DFT results

According to DFT-LDA, half-Heusler magnesium silver antimonide (under 1.5 GPa pressure) has a density of states within about 0.2 eV of the Fermi energy of 0.153 states/eV per atom and an average v$_F$ of 7.289 10⁵ m/s.

At the GGA-PBEsol level, ZrNbC (#160) shows a density of states within about 0.2 eV of the Fermi energy of 0.670 states/eV per atom, an average v$_F$ of 3.822 10⁵ m/s, a G$_{VRH}$ of 43.38 GPa, a VRH Young's modulus of 120.0 GPa, a C11 of 303.8 GPa and a C12 of 115.4 GPa.

At the SCAN level, Nb3Sb (Pm-3n) (remark: doubtful) shows a density of states within about 0.2 eV of the Fermi energy of 0.433 states/eV per atom.

According to GGA-PBE, AlZrCSi (#123) has a density of states within about 0.2 eV of the Fermi energy of 0.524 states/eV per atom and an average v$_F$ of 5.628 10⁵ m/s.

According to AM05, ordered Nb$_{0.75}$Ta$_{0.25}$N (#187) (constrained to the Nb$_3$VN$_4$ lattice) has a density of states within about 0.2 eV of the Fermi energy of 0.183 states/eV per atom.

At the GGA-PBE level, body-centered tetragonal indium (under uniaxial strain of +3% in the [100] direction) shows a density of states within about 0.2 eV of the Fermi energy of 0.468 states/eV per atom, an average v$_F$ of 14.13 10⁵ m/s, a Drude plasma energy ħω_p averaged over directions of 10.06 eV, a ⟨ρλ⟩ (orientational average) of 7.412 10⁻¹⁶ Ω m² and a uniaxial tensile stress (negative in compression) of 0.401 GPa. In experiments on unstrained In (I4/mmm), the plasma energy is 10.9 eV (unrestricted Drude plus two-Lorentz fit).

According to GGA-PBEsol, MgNi2Sb (Fm-3m) has a density of states within about 0.2 eV of the Fermi energy of 0.417 states/eV per atom, an average v$_F$ of 6.324 10⁵ m/s, a Hill-averaged Poisson ratio of 0.337, an aggregate compressional wave velocity V$_P$ of 4.973 km s⁻¹, a polycrystalline transverse sound velocity of 2.466 km s⁻¹ and a θ$_D$ from elastic constants of 340.5 K.

At the GGA-PBE level, LaPd$_2$Ge$_2$ (#139) shows a density of states within about 0.2 eV of the Fermi energy of 0.522 states/eV per atom.

At the GGA-PBE level, rock-salt yttrium monoselenide (#225) shows a density of states within about 0.2 eV of the Fermi energy of 0.502 states/eV per atom and an average v$_F$ of 8.419 10⁵ m/s.

According to WC, Cu$_3$OI (#221) has a density of states within about 0.2 eV of the Fermi energy of 0.317 states/eV per atom.

At the PBE+SOC level, fcc palladium (under 4 GPa pressure) shows a density of states within about 0.2 eV of the Fermi energy of 2.033 states/eV per atom and an average v$_F$ of 2.864 10⁵ m/s.

At the DFT-LDA level, sudburyite (palladium antimonide) (biaxially strained by +3% in the (0001) plane) shows a density of states within about 0.2 eV of the Fermi energy of 0.513 states/eV per atom, an average v$_F$ of 7.488 10⁵ m/s, an elastic strain energy of 18.16 meV/atom and a mean in-plane stress (negative in compression) of 4.621 GPa.

At the PBE+SOC level, iridium oxide (#136) shows a density of states within about 0.2 eV of the Fermi energy of 0.459 states/eV per atom.

At the rSCAN level, MgAg$_2$In (#225) shows a density of states within about 0.2 eV of the Fermi energy of 0.202 states/eV per atom and an average v$_F$ of 14.37 10⁵ m/s.

According to GGA-PBE, B2 MgAg (#221) (biaxially strained by +2.4% in the (110) plane) has a density of states within about 0.2 eV of the Fermi energy of 0.291 states/eV per atom, an average v$_F$ of 12.62 10⁵ m/s, a Drude plasma energy ħω_p averaged over directions of 8.332 eV, a ⟨ρλ⟩ (orientational average) of 9.402 10⁻¹⁶ Ω m² and a mean in-plane stress (negative in compression) of 2.713 GPa.

At the r²SCAN level, ZrMo (#221) shows a density of states within about 0.2 eV of the Fermi energy of 1.688 states/eV per atom, an average v$_F$ of 4.631 10⁵ m/s, a Drude plasma energy ħω_p averaged over directions of 8.542 eV and a ⟨ρλ⟩ (orientational average) of 3.953 10⁻¹⁶ Ω m².